Simulation summary

According to GGA-PBEsol, HfWO5 [C2/m] (Cm order with 86% unlike pairs) has an energy relative to the Pm order of -76.49 meV/atom. According to GGA-PBE, ordered PbTe0.5Se2.5 [C2/c, No. 15] (remark: doubtful: it includes the strain energy of another functional's geometry) has a formation energy of -0.14 eV per atom. At the PET-MAD-S 1.6 (machine-learned potential) level, Al2InGaSe6 [P-3m1, No. 164] shows an elastic constant C44 of 13.09 GPa, a Poisson's ratio (Hill average) of 0.298, a longitudinal speed of sound in a polycrystal of 3.451 km/s, a transverse speed of sound in a polycrystal of 1.853 km/s and an elastic Debye temperature of 212.4 K. In experiments on unstrained Ag3In (Pm-3m), the volume is 17.79 Å³/atom (diffraction). According to LAK, Ag3In [P-3m1, No. 164] (-1.2% biaxial strain in the (0001) plane) has a volume of 20.7 Å³ per atom. At the LDA level, TiSn2Se6 [R-3, No. 148] shows a density of states within about 0.2 eV of the Fermi level of 0.481 states/eV per atom. According to PET-OMat-S (machine-learned potential), AlTaW2Mo4 [R-3m, No. 166] has a volume of 16.0 Å³ per atom. Measurements on unstrained In2O3 (cubic, Ia-3) find an electron mass of 0.3 m_e. According to PBE+D3, corundum-type diindium trioxide (-2.4% biaxial strain in the (0001) plane, other dimensions held) has a mean electron effective mass of 0.18 electron masses. At the LDA level, HgZn4S3Se2 [R3m, No. 160] (remark: doubtful: it includes the strain energy of another functional's geometry) shows a formation energy of -0.64 eV per atom.